Calculated properties

- NbSi2C3 (space group Imm2): rSCAN average DOS within approximately ±0.2 eV of the Fermi level 0.388 states/eV per atom
- Ge1 Ni2 Sb1 Y1 (space group I4mm): DFT-r2SCAN volume 17.6 A^3/atom
- Cl2 Rb1 (space group C2/m), on the lattice of CsCl2: HISS frequency of the lowest Γ-point optical mode (negative values denote imaginary frequencies) 28.14 1/cm
- S3 Zr1 (space group P21/m), -2% uniaxial strain along [100]: DFT-r2SCAN calculated minimum direct band gap 1.567 eV; vs expt.: unstrained S3 Zr1 (ZrSe3 type, P21/m): smallest direct gap = 2.57 eV (single crystal, E perpendicular to b, optical absorption)
- B4P2AsSb (space group P-4m2), -3% uniaxial strain along [001]: TM calculated minimum direct band gap 0.537 eV
- Pb1 Te5 Zn4 (space group Imm2): DFT-HSE06 calculated minimum direct band gap 2.204 eV
- SnZn4Se5 (space group Imm2), +1% biaxial strain in the (001) plane: DFT-r2SCAN strain energy 0.820 meV per atom, avg. in-plane stress (+ = tension) 0.517 GPa
- LaCuO2 (space group P63/mmc): DFT-r2SCAN (remark: without LO-TO splitting) ω_max(Γ) 714 1/cm; vs expt.: LaCuO2 (3-layer polytype, R-3m): highest zone-centre phonon = 652 cm⁻¹ (powder, Raman)
- NbAs (space group I41md), -2.4% biaxial strain in the (100) plane: TASK calculated energy gap 0.00 eV; vs expt.: unstrained NbAs (I41md): band gap = 0 eV (a metal, no gap)
- Ga1 Ni1 Ti2 (space group P4/mmm): WC average DOS within approximately ±0.2 eV of the Fermi level 0.996 states/eV per atom, mean Fermi speed 2.510 10⁵ m/s
- Mg2ZnCdSe4 (space group Cm): PET-OMat-S (machine-learned potential) K0 47 GPa
- CoNi3 (space group R-3m), +2.4% biaxial strain in the (0001) plane, other dimensions held: EAM (force field) frequency of the lowest Γ-point optical mode (negative values denote imaginary frequencies) 84.82 1/cm